Computed values

cubic GaSe (gallium(II) selenide) (No. 216) / M06-SX (remark: doubtful: it includes the strain energy of another functional's geometry) / total energy with respect to the I4/mmm structure: 319.8 meV/atom
Cu3Au-type Ni3In, under +1.8% shear between [110] and [001] / HSE06 / theoretical bandgap energy: 0.00 eV [lab value: unstrained Ni3In (P63/mmc): band gap 0 eV (a metal, no gap)]
rhombohedral VHfTaS6 (No. 146) / PBEsol+DMFT / maximum PM-phase persistent d-shell moment: 1.823 μB / largest equal-time local magnetic moment of any d shell: 2.302 μB / quasiparticle mass enhancement: 3.276
Tl4MoS4 (P-43m) / AM05 / average DOS within approximately ±0.2 eV of the Fermi level: 0.616 states/eV per atom